Simulation summary

HSEsol run on Na2Cs4PAs (P-6m2) finished: calculated band gap = 0.85 eV
rVV10 run on TaMoSe3Te (P3m1) finished: near-Fermi-level density of states (DOS, window half-width ≈ 0.2 eV) = 0.518 states/eV per atom, G_VRH = 24.98 GPa, E_Hill = 63.49 GPa, elastic modulus C11 = 139.1 GPa, elastic modulus C12 = 40.35 GPa, elastic modulus C13 = 14.21 GPa
GGA-PBEsol run on stannite HgCu2GeS4 finished: V/N = 19.5 A^3/atom [lab value: volume 19.84 Å³/atom (diffraction)]
r²SCAN run on ZnHgSe2 (Cm), at 1 GPa (remark: without LO-TO splitting) finished: highest phonon wavenumber at q = 0 (without LO–TO splitting) = 219 cm⁻¹
vdW-DF-C09 run on Cu2Sr (I41/amd) finished: V/N = 21.3 A^3/atom
GGA-PBEsol run on Cu3Ta (Pm-3m) finished: near-Fermi-level density of states (DOS, window half-width ≈ 0.2 eV) = 1.489 states/eV per atom, Fermi velocity averaged over the Fermi surface = 2.414 10⁵ m/s
GGA-PBEsol run on Lu2B (Fm-3m) finished: ΔHf = 0.00 eV per atom
GGA-PBEsol run on Ag2CdSiSeTe3 (Cm), -3.6% biaxial strain in the (100) plane finished: energy difference ΔE with respect to the unstrained lattice = 16.56 meV/atom, mean in-plane stress (negative in compression) = -2.417 GPa
optB86b-vdW run on Zr4CuAg (P4/mmm), on the lattice of Zr4AuAg finished: near-Fermi-level density of states (DOS, window half-width ≈ 0.2 eV) = 0.743 states/eV per atom
SG4 run on MgCdSe2 (Pmc21) finished: lowest optical phonon frequency at Γ (imaginary shown as negative) = 33.04 cm⁻¹
PET-OMAD-S (machine-learned potential) run on RhKSe2 (R3m), +1.5% biaxial strain in the (0001) plane finished: V/N = 22.7 A^3/atom
PET-OMat-S+D3(BJ) (machine-learned potential) run on Na2CaS2 (P-3m1) finished: G_VRH = 25.37 GPa, E_Hill = 63.57 GPa, elastic modulus C11 = 76.27 GPa, elastic modulus C12 = 28.53 GPa, elastic modulus C13 = 28.10 GPa, elastic modulus C33 = 64.76 GPa
r²SCAN run on SiO2 (P21/c), -0.75% biaxial strain in the (100) plane finished: static εr = 3.9 [lab value: unstrained SiO2 (amorphous, fused quartz): static permittivity 3.9 (at 1 MHz)]
r²SCAN run on HgNa2SiS2Se2 (Fmm2) finished: V/N = 26.3 A^3/atom
HSE12 run on tetra-auricupride (CuAu) finished: lowest optical phonon frequency at Γ (imaginary shown as negative) = 129.0 cm⁻¹
GGA-PBEsol run on Fe5Al4Si (P4/mmm), -3% biaxial strain in the (110) plane (remark: without LO-TO splitting) finished: highest phonon wavenumber at q = 0 (without LO–TO splitting) = 424 cm⁻¹